DFT results

At the HSE06 level, KLiGeF₆ (No. 149) shows a calculated band gap of 8.9 eV.
At the WC level, V₅Al (No. 65) (at p = 15 GPa) shows a calculated band gap of 0.0 eV.
At the r2SCAN level, Li2SiS3 (Cmc21) (at 2 GPa) shows a volume of 19 Å3/atom.
At the PBEsol level, Ti2MoGe2 (C2/m) shows a lowest optical phonon frequency at Γ (imaginary shown as negative) of 59.85 1/cm.
At the rVV10 level, SnHg₄Se₄Te (No. 160) (remark: doubtful) shows a N(E) within ~0.2 eV of EF of 0.335 states/eV per atom.
At the PET-MAD-S 1.6 (machine-learned potential) level, BaSrGa (No. 216) shows a polycrystalline shear modulus in the Voigt-Reuss-Hill approximation of 8.67 GPa, an E_VRH of 22.01 GPa, an elastic stiffness coefficient c11 of 40.15 GPa, an elastic stiffness coefficient c12 of 3.80 GPa, an elastic stiffness coefficient c44 of 5.01 GPa and a νH of 0.270.
According to r2SCAN, ordered Na₀.₅Rb₀.₅BiS₂ (No. 5) has a calculated band gap of 1.8 eV.
At the rVV10 level, Sn₃PtS₆Se₂ (No. 156) (+1.2% axial strain in the [11-20] direction) shows a volume of 24 Å3/atom.
According to r2SCAN, NbAg₄ (No. 87) has a volume of 17 Å3/atom.
According to HSE06, Ti₃AlB₄ (No. 47) has a calculated band gap of 0.0 eV.
According to BLYP, Ta₂VMo₂ (No. 166) has a N(E) within ~0.2 eV of EF of 0.858 states/eV per atom.
According to r2SCAN, CuPtF₆ (No. 148) has a lowest optical phonon frequency at Γ (imaginary shown as negative) of -1117 1/cm.
According to AM05, CuAl (P4/mmm) has a volume of 13 Å3/atom. Measurements on CuAl (C2/m) find a volume of 14.03 Å³/atom (diffraction).
At the HISS level, InBNAs (No. 160) (shear strain of +3% between the [1-100] and [0001] directions) (remark: doubtful) shows a calculated band gap of 0.5 eV.
At the LDA level, BiTeS (No. 12) shows a polycrystalline shear modulus in the Voigt-Reuss-Hill approximation of 16.17 GPa, an E_VRH of 42.67 GPa, a νH of 0.320, a longitudinal wave velocity of the polycrystalline aggregate of 2.956 km/s, a transverse sound velocity vt of the polycrystalline aggregate of 1.522 km/s and a Debye temperature ΘD from the average sound velocity of 164.7 K.
At the LDA level, Ti₂Cr₃Mo (No. 166) shows a formation energy of -0.1 eV atom⁻¹.